Benchmark for C6H12PN3 (R3m)

Volume: lab: 8.23 Å³/atom (100 K, diffraction); 8.50 Å³/atom (diffraction) | calculated: r2SCAN+rVV10 7.88 Å³/atom; r²SCAN 8.55 Å³/atom